Simulation summary

Within DFT-PBE, Sn3GeTe4 (space group Pm-3m) is found to have a volume of 31.5 Å³ per atom.
tetragonal NiCo2CuAl2 (space group P-4m2) was studied in PET-OMat-S (machine-learned potential), where its volume equals 14.3 Å³ per atom.
Within SevenNet-l3i5 (machine-learned potential), LuYAg6 (space group R-3m) is found to have a volume of 20.6 Å³ per atom.
trigonal GaAlNP (space group P3m1) (+2% biaxial strain in the (0001) plane) was studied in DFT-PBE, where its volume equals 16.2 Å³ per atom.
cubic ZnWO4 (space group F-43m) was studied in DFT-PBE, where its volume equals 26.4 Å³ per atom. In the lab, ZnWO4 (P2/c) shows a volume of 11.07 Å³/atom (293 K, diffraction).
Within DFT-r2SCAN, orthorhombic ZrTiTa2Si2 (space group Amm2) (at 9 GPa) is found to have a volume of 16.0 Å³ per atom.
Within PET-OMAD-S (machine-learned potential), trigonal Ga2PAs (space group P3m1) is found to have a volume of 21.4 Å³ per atom.
triclinic Li4GeO4 (space group P-1) (+1% biaxial strain in the (001) plane) was studied in rigid-ion Morse (force field), where its volume equals 10.4 Å³ per atom. In experiments on unstrained Li4GeO4 (Cmcm), the volume is 9.60 Å³/atom (diffraction).
Within DFT-PBE, tetragonal Pt2CuIn (space group P4/mmm) (-1% uniaxial strain along [100]) is found to have a volume of 15.8 Å³ per atom.
R8 Si (space group R-3) (+1% uniaxial strain along [0001]) was studied in Stillinger-Weber (force field), where its volume equals 18.0 Å³ per atom. Experimentally, unstrained Si (Fd-3m) has a volume of 20.02 Å³/atom (diffraction).
trigonal In2GaAsSb2 (space group P3m1) was studied in r2SCAN+rVV10, where its volume equals 30.4 Å³ per atom.
InNaO (space group P4/mmm) was studied in r2SCAN+rVV10, where its volume equals 16.1 Å³ per atom.
Within DFT-PBEsol, RbInTe2 (space group I4/mcm) is found to have a volume of 35.3 Å³ per atom.
tetragonal K2TaNbO6 (space group P4/mmm) (at 4 GPa) was studied in PET-MAD-S 1.6+D3(BJ) (machine-learned potential), where its volume equals 12.4 Å³ per atom.
trigonal Ge5C3 (space group P3m1) was studied in DFT-PBE, where its volume equals 15.8 Å³ per atom.
tetragonal ScNbO4 (space group P-4m2) was studied in MACE-MPA-0 (machine-learned potential), where its volume equals 10.9 Å³ per atom.
Within DFT-PBE, cubic Ag2Se (space group Fm-3m) is found to have a volume of 22.3 Å³ per atom. Measurements on Ag2Se (P212121) find a volume of 19.80 Å³/atom (diffraction).
tetragonal K4NaCl5 (space group I4/m) was studied in DFT-r2SCAN, where its volume equals 29.3 Å³ per atom.
Within MACE-MPA-0 (machine-learned potential), monoclinic PtNi3SiGe3 (space group Pm) is found to have a volume of 14.1 Å³ per atom.
sulvanite Cu3TaTe4 was studied in rSCAN, where its volume equals 26.5 Å³ per atom.
Within DFT-PBEsol, orthorhombic VSn2 (space group Fddd) is found to have a volume of 19.7 Å³ per atom. Measurements on VSn2 (Fddd) find a volume of 20.24 Å³/atom (diffraction).
Within DFT-PBE, Ga3AlN4 (space group Cm) (-1% biaxial strain in the (010) plane) is found to have a volume of 11.3 Å³ per atom.
Within WC, ZnTe (space group F-43m) is found to have a volume of 28.0 Å³ per atom. Measurements on ZnTe (F-43m) find a volume of 28.22 Å³/atom (diffraction).
rhombohedral Ni4GeSi3 (space group R3) (-0.5% biaxial strain in the (0001) plane) was studied in DFT-r2SCAN, where its volume equals 11.5 Å³ per atom.